Within r²SCAN0, wurtzite CdSe (P63mc) (+1% biaxial strain in the (10-10) plane) is found to have a computed smallest direct gap of 2.408 eV. When unstrained CdSe (P63mc) is measured, the band gap is 1.74 eV (300 K).
Cl2 Hg3 Te2 (No. 199) was studied in PBEsol+D3(BJ), where its computed smallest direct gap equals 2.003 eV. Experiment gives it a smallest direct gap of 2.82 eV (295 K, absorption edge).
Cs1 P3 Zn4 (No. 123) (under uniaxial strain of +2.4% in the [001] direction) was studied in DFT-PBEsol (remark: doubtful: the gap is so narrow that the bands may be crossed or inverted), where its computed smallest direct gap equals 0.132 eV.
Cl1 F1 I1 Lu1 (No. 160) (cell parameters taken from LaFClI) was studied in rVV10+SOC, where its computed smallest direct gap equals 2.632 eV.
C1 Mg1 N2 (No. 166) (-1% isotropic strain within the (0001) plane) was studied in evGW@r²SCAN, where its computed smallest direct gap equals 7.521 eV.
Within r²SCAN0, ordered Al₀.₂₅Ga₀.₇₅P (No. 156) (+1.8% [0001]/[11̄00] shear strain) is found to have a computed smallest direct gap of 3.209 eV.
pyrochlore Sc₂Si₂O₇ (No. 227) (biaxially strained by -3% in the (111) plane, cell otherwise fixed) was studied in hybrid DFT (HSE06), where its computed smallest direct gap equals 5.877 eV.
Ge2 Hf1 O8 Pb1 (No. 47) was studied in AM05, where its computed smallest direct gap equals 0.519 eV.
Within hybrid DFT (HSE06), In3 Na1 P2 Se2 (No. 115) is found to have a computed smallest direct gap of 1.605 eV.
ordered Mg₀.₆Zn₀.₄O (No. 12) was studied in hybrid DFT (HSE06), where its computed smallest direct gap equals 4.820 eV and its hole mass (harmonic mean over directions) equals 0.938 m_e.
As4 Ga3 In2 Sb1 (No. 8) was studied in r²SCAN+rVV10, where its computed smallest direct gap equals 0.379 eV.
CuAu-ordered In₀.₅Ga₀.₅P (under uniaxial strain of -0.5% in the [001] direction) was studied in DFT (LDA), where its computed smallest direct gap equals 0.731 eV. In experiments on unstrained In0.5Ga0.5P (alloy, F-43m), the band gap is 1.9 eV (298 K, direct, random alloy (disordered Ga/In)).
Within PBE0+SOC, Ga7Sb5As2 (R3m) is found to have a computed smallest direct gap of 0.516 eV.
Within Hartree-Fock, Ag1 Cu1 Fr2 S4 Ti1 (No. 21) (+2% strain along [010], no Poisson relaxation) is found to have a computed smallest direct gap of 9.532 eV.
C2 Si1 Zr1 (No. 186) (-2.25% isotropic strain within the (0001) plane) was studied in vdW-DF2, where its computed smallest direct gap equals 0.928 eV.
Within DSH, Cd1 F6 Rb1 Y1 (No. 149) is found to have a computed smallest direct gap of 11.51 eV.
Within DFT-PBEsol, Cu3 Fr1 S2 (No. 164) is found to have a computed smallest direct gap of 1.624 eV.
Within hybrid DFT (HSE06), YNbO4 (I41/amd) is found to have a computed smallest direct gap of 5.767 eV and an energy relative to the I41/a structure of 93.05 meV/atom. Experiment gives YNbO4 (C2/c) a band gap of 4.1 eV (powder, absorption edge and luminescence excitation).
HInO2 (R3m) was studied in hybrid DFT (HSE06), where its computed smallest direct gap equals 3.929 eV. In the lab, HInO2 (Pmn21) shows an optical gap of 3.7 eV (at an unstated temperature, by diffuse reflectance, on a powder).
Within SCAN0, Hg1 Se1 (No. 154) (under uniaxial strain of -0.75% in the [11̄00] direction) is found to have a computed smallest direct gap of 2.932 eV. Experiment gives unstrained Hg1 Se1 (F-43m) a band gap of 0.0 eV (zero-gap material).
Within GW (G0W0@PBE), B1 Ga4 N6 Y1 (No. 156) is found to have a computed smallest direct gap of 2.701 eV.
Within HISS, Sn2PtS6 (P-3m1) is found to have a computed smallest direct gap of 2.730 eV.
As1 B3 N2 (No. 119) (P = 2.5 GPa) was studied in DFT-PBEsol, where its computed smallest direct gap equals 0.805 eV.
ordered WS₀.₇₅Se₁.₂₅ (No. 156) (-2.4% isotropic strain within the (0001) plane) was studied in rVV10, where its computed smallest direct gap equals 0.907 eV.